Simulation summary

rhombohedral TiF3 in R-3c by vdW-DF-cx => formation energy per atom -3.38 eV/atom; vs experimental value: formation enthalpy = -343.1 kcal/mol (298 K)
K3NaSn3Se8 in P4/nbm by HSE06 hybrid DFT => formation energy per atom -0.87 eV/atom
cubic lanthanum dihydride by DFT (PBEsol) => formation energy per atom -0.67 eV/atom; vs experimental value: formation enthalpy = -48.3 kcal/mol (298 K)
dicesium tin hexaiodide in Fm$\bar{3}$m by vdW-DF-cx => formation energy per atom -0.95 eV/atom
BaAg$_{2}$SnS$_{4}$ in I222 by vdW-DF2 => formation energy per atom -0.89 eV/atom
C15 LuFe$_{2}$ by BEEF-vdW => formation energy per atom -0.14 eV/atom
polydymite (trinickel tetrasulfide) by optB86b-vdW => formation energy per atom -0.46 eV/atom; vs experimental value: formation enthalpy = -301.11 kJ/mol (298 K)
rutile plumbic oxide by HSE06+D3 => formation energy per atom -0.81 eV/atom; vs experimental value: formation enthalpy = -277.4 kJ/mol (plattnerite, 298.15 K)
FeSi-type OsSi in P213 by RPBE => formation energy per atom -0.33 eV/atom; vs experimental value: formation enthalpy = -65.2 kJ/mol (298 K)
cubic rubidium tetrahydridoborate in F$\bar{4}$3m by vdW-DF3-opt2 => formation energy per atom -0.42 eV/atom; vs experimental value: RbBH4 (Fm-3m): formation enthalpy = -56.6 kcal/mol (298 K)
Heusler Co$_{2}$FeGe by r²SCAN0 => formation energy per atom -0.28 eV/atom; vs experimental value: formation enthalpy = -0.1202 eV/atom (powder, 298 K, high-temperature direct synthesis calorimetry)
iron trigallide in P4$_{2}$/mnm by HSE06+D3 => formation energy per atom 0.00 eV/atom; vs experimental value: formation enthalpy = -99.2 kJ/mol (powder, 298 K, direct synthesis calorimetry)
SmBiW2O9 in Pnma by r²SCAN+D3 => formation energy per atom -2.52 eV/atom
Li2WO3(TeO3) in P21/c by vdW-DF2 => formation energy per atom -2.15 eV/atom
sodium lutetium sulfide in R$\bar{3}$m by r²SCAN0 => formation energy per atom -2.19 eV/atom
NaSmP$_{2}$S$_{6}$ in P2$_{1}$/c by HSE06 hybrid DFT => formation energy per atom -1.05 eV/atom